DFT results

YbAu3B2 [P6/mmm] by MS2 (remark: doubtful: it includes the strain energy of another functional's geometry) -> formation energy 0.1 eV/atom
NiV$_2$S$_4$ [C2/m, #12] by MACE-MPA-0 (machine-learned potential) -> shear modulus (Hill average) 46.99 GPa, Young's modulus (Hill average) 118.1 GPa, Poisson's ratio (Hill average) 0.257, longitudinal speed of sound in a polycrystal 5.575 km/s, transverse speed of sound in a polycrystal 3.190 km/s, elastic Debye temperature 429.4 K
FeCo$_4$Ni$_8$ [C2/m, #12], under 2 GPa by PBEsol+DMFT -> largest lasting moment of a d shell in the paramagnet 2.178 μB, largest instantaneous moment of a d shell 2.548 μB
MgAgCl$_3$ [P2$_1$/m, #11] by DFT (LDA) (remark: doubtful: it includes the strain energy of another functional's geometry) -> energy relative to the R-3 structure 12.29 meV/atom
SBN50 [P2/m, #10] by DFT-PBEsol -> electron effective mass 0.79 m_e
ZrRuFeSn [F-43m, #216] by PBEsol+DMFT -> largest lasting moment of a d shell in the paramagnet 0.166 μB, largest instantaneous moment of a d shell 1.722 μB, mass enhancement of the quasiparticles 1.469
CuC4N6 [P42/mnm] by SCAN+rVV10 -> magnetic moment 0.1 μB/atom
Cs$_2$CrClBr$_5$ [I4mm, #107] by rev-vdW-DF2+U -> density of states within about 0.2 eV of the Fermi level 1.219 states/eV per atom, spin polarisation near the Fermi level 17.45 %, largest spin moment on one atom 3.127 μB
silver tetraiodozincate [Aem2, #39] by GFN1-xTB (tight binding) -> volume 36 Å³/atom
MnAu$_4$Zn$_3$ [I4/mmm, #139] by DFT (r2SCAN) (remark: doubtful: it includes the strain energy of another functional's geometry) -> formation energy -0.3 eV/atom
Hf$_4$SnBN$_4$ [I4/m, #87] by DFT (r2SCAN) -> density of states within about 0.2 eV of the Fermi level 0.257 states/eV per atom
In$_3$PAs$_2$ [Imm2, #44], ε$_{biax}$ = -0.8% in the (001) plane by hybrid DFT (HSE06) -> computed band gap 0.7 eV [experiment: unstrained In3PAs2 (alloy, F-43m): band gap 0.7 eV (0 K, transmission edge and photoluminescence)]
MgZnAsH [R-3m] by MACE-MPA-0 (machine-learned potential) -> shear modulus (Hill average) 19.02 GPa, Young's modulus (Hill average) 51.24 GPa, elastic constant C11 88.49 GPa, elastic constant C12 55.51 GPa, elastic constant C13 33.55 GPa, elastic constant C33 83.61 GPa
Bi2Sb2STe5 [P2/m], +1.5% biaxial strain in the (001) plane by TASK -> computed band gap 0.6 eV
TaPtSi [Pnma, #62], ε$_{biax}$ = +0.75% in the (001) plane by DFT-PBEsol -> volume 15 Å³/atom
MgLa$_2$ZrO$_6$ [R-3, #148] by WC -> computed band gap 4.3 eV